- orthorhombic PVO4 (space group Cmcm, No. 63): r2SCAN meta-GGA (remark: not the ground state) cell length a 5.226 Å, b-axis lattice constant 7.791 Å, c-axis length 6.341 Å; vs experiment: a = 5.232, b = 7.774, c = 6.285 Å (diffraction, on the paper's own axes)
- BaPdSnSi2 (space group I4mm, No. 107): r2SCAN meta-GGA cell length a 4.615 Å, c-axis length 10.58 Å